- Ba2CaWO6 (barium calcium tungsten oxide) (space group I4/m, #87), +2.4% equibiaxial strain in (110), other strain components zero: HSE06@PBE calculated smallest direct gap 4.691 eV [experiment: unstrained Ba2CaWO6 (I4/m): band gap 3.6 eV (powder, diffuse reflectance)]